Simulation summary

ordered PbZr₀.₅Ti₀.₅O₃ (I4/m) by GGA-PBEsol (remark: doubtful) -> average electron effective mass 0.79 m0
calcium titanium trioxide (P4mm) by rigid-ion Morse (force field) (remark: doubtful) -> average volume per atom 11.4 Å³/atom; vs measured: CaTiO3 (Pnma): volume 11.18 Å³/atom (298 K, diffraction)
zinc silicon nitride (P3m1), biaxially strained by +1.2% in the (0001) plane by PET-OMat-S (machine-learned potential) -> average volume per atom 11.0 Å³/atom
Cu2CdSnTe4 (I-42m) by HSE -> theoretical minimum direct band gap 0.622 eV
ceria (ceric oxide) (Fm3̄m), uniaxially strained by +4.5% along [111] by PBE+D3 -> average volume per atom 13.6 Å³/atom; vs measured: unstrained CeO2 (Fm-3m): volume 13.18 Å³/atom (298 K, diffraction)
CO₈Sn₃ (R3m) by SevenNet-l3i5+D3(BJ) (machine-learned potential) -> enthalpy of formation -0.95 eV atom⁻¹
aluminum(III) oxide (P3₁21) by GGA-PBEsol -> average electron effective mass 0.40 m0
O₆PbSn₂Zn (Cm) by MACE-MPA-0+D3(BJ) (machine-learned potential) (remark: without LO-TO splitting) -> highest optical phonon frequency at Γ 653 1/cm